{"formula": "monoclinic ZrPtSe4", "sg": "P2/m", "xc": "HSEsol", "calculated VBM–CBM gap [eV]": 0.32}
{"formula": "orthorhombic HfSiO4", "sg": "Cmmm", "xc": "PBE", "calculated VBM–CBM gap [eV]": 1.96, "experiment": "HfSiO4 (amorphous): band gap 6.0 eV"}
{"formula": "Zr2Si", "sg": "I4/mcm", "case": "(101) surface, 6.2 Å film", "xc": "vdW-DF-cx", "calculated VBM–CBM gap [eV]": 0.00, "experiment": "bulk Zr2Si (tetragonal, I4/mcm): band gap 0 eV (metallic, no gap)"}
{"formula": "cubic CsNbO3", "sg": "Pm-3m", "xc": "HSE06", "calculated VBM–CBM gap [eV]": 2.48}
{"formula": "rhombohedral PbSi4C5", "sg": "R3m", "xc": "r2SCAN+rVV10", "remark": "doubtful: the gap is so narrow that the bands may be crossed or inverted", "calculated VBM–CBM gap [eV]": 0.11}
{"formula": "TeO2", "sg": "P212121", "case": "(010) surface, 9.9 Å film", "xc": "HSE06@PBE", "calculated VBM–CBM gap [eV]": 4.14, "experiment": "TeO2 (P41212): optical gap 3.69 eV (from a Tauc plot for an indirect gap, at room temperature, by diffuse reflectance, on a powder)"}
{"formula": "monoclinic BaSrCa4F12", "sg": "C2/m", "xc": "PBE", "calculated VBM–CBM gap [eV]": 6.84}
{"formula": "rhombohedral TlBiTe2", "sg": "R-3m", "xc": "RPBE", "calculated VBM–CBM gap [eV]": 0.52}
{"formula": "TlGaSeTe", "sg": "R3m", "case": "sheet, 2 layers", "xc": "rev-vdW-DF2", "calculated VBM–CBM gap [eV]": 0.30}
{"formula": "orthorhombic Ga2AlPAs2(010) surface", "sg": "Imm2", "case": "thickness t = 6.0 Å", "xc": "PBE", "calculated VBM–CBM gap [eV]": 0.33}
{"formula": "orthorhombic ordered Hf0.5Ti0.5Si2(010) surface", "sg": "Amm2", "case": "thickness t = 5.4 Å", "xc": "LDA", "calculated VBM–CBM gap [eV]": 0.00}
{"formula": "monoclinic AlGaO3", "xc": "mBJ", "calculated VBM–CBM gap [eV]": 5.45, "experiment": "AlGaO3 (alloy, R-3c): band gap 6.45 eV (film, XPS energy-loss onset)"}
{"formula": "monoclinic ordered TiSi0.5Ge0.5", "sg": "P2/m", "xc": "BLYP", "calculated VBM–CBM gap [eV]": 0.00}
{"formula": "tetragonal ordered Cs0.25K0.5Rb0.25I0.5Br0.5", "sg": "I-4m2", "xc": "vdW-DF", "calculated VBM–CBM gap [eV]": 3.92}
{"formula": "monoclinic KH2OBrCl2", "sg": "Pc", "xc": "HSE06@PBE", "calculated VBM–CBM gap [eV]": 3.79}
{"formula": "monoclinic B12P6As3BiSb2", "sg": "Pm", "xc": "HSE06@PBE", "calculated VBM–CBM gap [eV]": 1.15}
{"formula": "ZnTe", "sg": "F-43m", "xc": "HSE06", "calculated VBM–CBM gap [eV]": 2.28, "experiment": "band gap 2.25 eV (cubic, 300 K)"}
{"formula": "trigonal Ag2PdSn(11-20) surface", "sg": "P3m1", "case": "thickness t = 9.2 Å", "xc": "PBEsol", "calculated VBM–CBM gap [eV]": 0.00}
{"formula": "α-quartz SiO2(0001) surface", "case": "thickness t = 9.1 Å", "xc": "HSE06@PBE", "calculated VBM–CBM gap [eV]": 5.64, "experiment": "bulk SiO2 (P3121): band gap 8.6 eV (XPS valence edge plus core-level electron energy loss onset)"}
{"formula": "orthorhombic HfSiTe4", "sg": "Cmc2_1", "xc": "mBJ", "calculated VBM–CBM gap [eV]": 0.51}
{"formula": "rhombohedral ordered Ga0.5Al0.5As0.5Sb0.5(11-20) surface", "sg": "R3m", "case": "thickness t = 4.2 Å", "xc": "HSE06@PBE", "calculated VBM–CBM gap [eV]": 2.07}
{"formula": "orthorhombic K4SbP2", "sg": "Cmcm", "xc": "r2SCAN+D3(BJ)", "calculated VBM–CBM gap [eV]": 0.00}
{"formula": "orthorhombic ordered Sn0.5Si0.5O2(010) surface", "sg": "Cmmm", "case": "thickness t = 6.5 Å", "xc": "HSE06@PBE", "calculated VBM–CBM gap [eV]": 3.20}
{"formula": "Si2Ge2H", "case": "isolated sheet, Cl substituted for the outermost H atoms", "xc": "PBE", "calculated VBM–CBM gap [eV]": 0.35}